At the GGA-PBEsol level, Zn substituting for Ga in In3GaP4 [P-43m] (1 in 4) (remark: doubtful) shows a substitutional energy of 0.78 eV.
According to rigid-ion Morse (force field), MgZnGe2O6 [#146] has a bulk modulus B of 189 GPa.
According to PBEsol+D3, Rb12IClBr10 [#12] (remark: doubtful: it includes the strain energy of another functional's geometry) has a formation energy from the elements of -1.99 eV per atom.
Measurements on MgZn2O3 (alloy, P63mc) find a band gap of 3.99 eV (film, optical transmission). According to TPSS, Cu_Zn (site 1 of 4) in MgZn2O3 [#156] (on 1 of 12 sublattice sites) has a calculated largest energy gap near the Fermi level of 0.560 eV and a calculated HOMO-LUMO energy gap ΔEHL of 0.000 eV.
According to r²SCAN, a (010)-oriented TaNbO5 surface [#11] (thickness t = 9.6 Å) has an ionisation energy of 6.47 eV.
According to WC, O_C in Na5C3N6 [#229] (on 1 of 6 sublattice sites) (remark: doubtful) has a density of states N(E) averaged over approximately EF ± 0.4 eV of 0.321 states/eV per atom.
According to optB88-vdW, HfSnSe4 [#10] has a calculated band gap of 0.00 eV.
In experiments on the (110) surface of GaP (F-43m), the surface energy is 0.94 J/m² ((110) face, fracture energy, fracture experiments). At the MS2 level, a (110)-oriented GaP surface (thickness t = 3.8 Å) (remark: doubtful: it includes the strain energy of another functional's geometry) shows a specific surface energy of 0.70 J m⁻².